Within PBE, TaTi3Si3Ge in Pm, No. 6 is found to have a density of 6.514 g/cm³, an average distance from each atom to its closest neighbor of 2.504 Å, a lattice parameter along the a axis of 5.057 Å, a lattice parameter b of 3.646 Å, a c of 7.104 Å and an angle between the a and c axes of the conventional cell of 110.5 deg.
Within rev-vdW-DF2, Re4S2SeTe5 in Pm, No. 6 is found to have a density of 9.389 g/cm³, an average distance from each atom to its closest neighbor of 2.531 Å, a lattice parameter along the a axis of 6.146 Å, a lattice parameter b of 3.241 Å, a c of 13.55 Å and an angle between the a and c axes of the conventional cell of 90.47 deg.
Within PBE, NaCs5Se3 in P-62m, No. 189 is found to have a density of 3.544 g/cm³, an average distance from each atom to its closest neighbor of 3.287 Å, a lattice parameter along the a axis of 9.726 Å, a c of 5.288 Å and an average Cs-site bond length (first coordination sphere) of 3.736 Å.
CuY2O4 in I4/mmm, No. 139 was studied in PBEsol, where its density equals 5.997 g/cm³, its average distance from each atom to its closest neighbor equals 2.092 Å, its lattice parameter along the a axis equals 3.826 Å, its c equals 11.55 Å and its avg. NN distance at the Y site (8 neighbors) equals 2.409 Å. Measurements on it find a = 3.86, c = 11.72 Å (powder, X-ray diffraction).
PtRu2Nb in Fm-3m, No. 225 was studied in PBEsol, where its density equals 13.68 g/cm³, its average distance from each atom to its closest neighbor equals 2.684 Å, its lattice parameter along the a axis equals 6.197 Å and its avg. NN distance at the Pt site (8 neighbors) equals 2.684 Å.
AgCoO2 (silver cobalt oxide) in R-3m, No. 166 was studied in PBEsol, where its density equals 7.966 g/cm³, its average distance from each atom to its closest neighbor equals 2.074 Å, its lattice parameter along the a axis equals 2.801 Å, its c equals 18.30 Å and its avg. NN distance at the Ag site (6 neighbors) equals 2.629 Å. In experiments on AgCoO2 (R-3m), a = 2.873, c = 18.336 Å (3-layer polytype, powder).
Within PBEsol, NaCl-type vanadium monohydride is found to have a density of 5.809 g/cm³, an average distance from each atom to its closest neighbor of 1.951 Å, a lattice parameter along the a axis of 3.902 Å and an avg. NN distance at the V site (6 neighbors) of 1.951 Å. Experiment gives VH (phase not stated) a density of 5.4 g/cm³.
Within PBEsol, Ni9Pt2Mn in P4/mmm, No. 123 is found to have a density of 11.82 g/cm³, an average distance from each atom to its closest neighbor of 2.503 Å, a lattice parameter along the a axis of 3.570 Å, a c of 10.73 Å and an avg. NN distance at the Mn site (12 neighbors) of 2.496 Å.
Within PBE, BiSb (bismuth antimonide) in F-43m, No. 216 is found to have a density of 6.025 g/cm³, an average distance from each atom to its closest neighbor of 3.094 Å, a lattice parameter along the a axis of 7.144 Å and a closest interatomic contact involving bismuth of 3.094 Å. Measurements on BiSb (R-3m) find a density of 8.392 g/cm³ (284.15 K, specific gravity of Bi-Sb alloy).
Ag3Fe3Se4 in Cm, No. 8 was studied in PBEsol, where its density equals 6.988 g/cm³, its average distance from each atom to its closest neighbor equals 2.503 Å, its lattice parameter along the a axis equals 9.959 Å, its lattice parameter b equals 9.399 Å, its c equals 4.101 Å and its angle between the a and c axes of the conventional cell equals 92.45 deg.
Within PBE, BiSbO2Te2 in Cmmm, No. 65 is found to have a density of 6.967 g/cm³, an average distance from each atom to its closest neighbor of 2.478 Å, a lattice parameter along the a axis of 7.344 Å, a lattice parameter b of 12.02 Å, a c of 3.336 Å and an average Te-site bond length (first coordination sphere) of 3.045 Å.
Hf2N2O in I4/mmm, No. 139 was studied in PBEsol, where its density equals 7.721 g/cm³, its average distance from each atom to its closest neighbor equals 2.023 Å, its lattice parameter along the a axis equals 3.983 Å, its c equals 10.87 Å and its avg. NN distance at the Hf site (4 neighbors) equals 2.088 Å.
Within PBE, AlY2Sc2N5 in I4mm, No. 107 is found to have a density of 4.840 g/cm³, an average distance from each atom to its closest neighbor of 2.160 Å, a lattice parameter along the a axis of 3.311 Å, a c of 22.83 Å and an avg. NN distance at the Y site (6 neighbors) of 2.381 Å.
HfBi2NiO6 in R3, No. 146 was studied in PBEsol, where its density equals 9.559 g/cm³, its average distance from each atom to its closest neighbor equals 2.105 Å and its lattice parameter along the a axis equals 5.670 Å.
PtGe2 (platinum digermanide) in Cmce, No. 64 was studied in r2SCAN, where its density equals 10.78 g/cm³, its average distance from each atom to its closest neighbor equals 2.576 Å, its lattice parameter along the a axis equals 11.62 Å, its lattice parameter b equals 6.015 Å, its c equals 6.000 Å and its avg. NN distance at the Pt site (9 neighbors) equals 2.659 Å.
β-cobalt aluminide (under biaxial strain of -0.5% in the (001) plane) was studied in PBE, where its density equals 6.190 g/cm³, its average distance from each atom to its closest neighbor equals 2.465 Å, its shortest center-to-vertex distance in the Co coordination polyhedron equals 2.465 Å, its maximum distance from Co to its first-shell neighbors equals 2.465 Å and its strain along the (001) plane normal equals 0.449 %. When unstrained CoAl (B2, Pm-3m) is measured, the density is 6.14 g/cm³ (from lattice parameters).